Computed values

formula & symmetry & case & functional & result & expt. \\
\hline
orthorhombic ordered Sc0.625Ga0.375N & No. 71 & - & DFT (PBEsol) & incompressibility 210 GPa & - \\
α-Ti & P63/mmc & +2% uniaxial strain along [0001] & DFT (PBEsol) & in-plane ρλ product 13.28 10⁻¹⁶ Ω m²; ρ × λ parallel to the c axis 9.563 10⁻¹⁶ Ω m²; E(ε) − E(0) 2.864 meV per atom; axial stress under uniaxial loading (tensile positive) 2.758 GPa & - \\
GaBP2 & P-4m2 & +0.5% uniaxial strain along [001] & r2SCAN meta-GGA & lattice parameter a 3.484 Å; unit cell dimension c 5.169 Å; crystallographic density Dx 3.771 g/cm³; mean distance to the closest neighbouring atom 2.115 Å; shortest Ga–neighbor distance in the first coordination shell 2.296 Å; maximum first-shell Ga–neighbour separation r_max 2.296 Å & - \\
tetragonal Nb1 W4 & No. 139 & - & DFT (PBEsol) & C33 493.6 GPa; C44 124.9 GPa; direction-averaged ωp 6.224 eV; Drude ħω_p (ab-plane component) 6.393 eV; free-carrier plasma energy in the c direction 5.872 eV; directionally averaged resistivity–mean free path product 11.61 10⁻¹⁶ Ω m² & - \\
monoclinic Ag1 O3 Sb1 & No. 12 & - & r2SCAN meta-GGA & Debye temperature from elastic constants 269.3 K & - \\
monoclinic Ag1 P2 & No. 14 & (100) in-plane biaxial strain of -1% & r2SCAN meta-GGA & lattice parameter a 6.262 Å; b-axis length 5.034 Å; unit cell dimension c 7.765 Å; crystallographic density Dx 5.025 g/cm³; mean distance to the closest neighbouring atom 2.291 Å; shortest P–neighbor distance in the first coordination shell 2.191 Å & Ag1 P2 (P21/c): a = 6.217, b = 5.059, c = 7.806 Å (on the paper's own axes); unstrained Ag1 P2 (P21/c): density = 5.01 g/cm³ \\
orthorhombic Al3 Co2 Rh1 & No. 65 & - & r2SCAN meta-GGA & enthalpy of formation -0.73 eV atom⁻¹ & - \\
tetragonal Ge2 Hf1 Nb2 Y1 & No. 99 & - & DFT (PBEsol) & N(E) within ~0.2 eV of EF 0.708 states/eV per atom; C11 157.8 GPa; C12 164.5 GPa; C13 74.56 GPa; C33 251.2 GPa; C44 79.06 GPa & - \\
tetragonal Hf1 Pd5 Zn1 & No. 123 & - & DFT (PBEsol) & lowest Γ-point phonon frequency excluding acoustic modes (imaginary reported as negative) 103.1 cm⁻¹; ab-plane electron-phonon resistivity at room temperature 11.42 micro-ohm cm; phonon contribution to the c-axis resistivity at room temperature 13.78 micro-ohm cm; e-ph coupling constant 0.219; electron mean free path at room temperature 13.88 nm & - \\
Nb6Cu3Ag & Amm2 & -2.25% biaxial strain in the (010) plane & r2SCAN meta-GGA & maximum first-shell Ag–neighbour separation r_max 3.312 Å; ε⊥ (normal to the (010) plane) 1.946 % & - \\
tetragonal Bi2 Li2 O2 S1 Se1 & No. 99 & - & BEEF-vdW & hole effective mass mh* harmonically averaged over directions 0.836 m_e & - \\
Ti2AlSi & P4/mmm & - & HSE12 & C13 86.80 GPa; C33 245.1 GPa; C44 133.9 GPa; ν (Hill average) 0.224; longitudinal wave speed cL in a polycrystal 8.037 km/s; transverse elastic wave velocity in the polycrystal 4.794 km/s & - \\
cubic Pd1 V1 & No. 221 & - & r2SCAN meta-GGA & crystallographic density Dx 8.719 g/cm³; mean distance to the closest neighbouring atom 2.690 Å; lattice parameter a 3.106 Å; average of the 8 shortest interatomic distances from the Pd site 2.690 Å & - \\
ScHf4Cu & P4/mmm & - & DFT (PBEsol) & incompressibility 97 GPa & - \\
trigonal Cu3 Rb1 S1 Se1 & No. 156 & - & HSE06 hybrid DFT & volume 27.8 Å³ per atom & - \\
orthorhombic Cu2 Ir1 Ni1 & No. 25 & - & BLYP & volume 13.1 Å³ per atom & - \\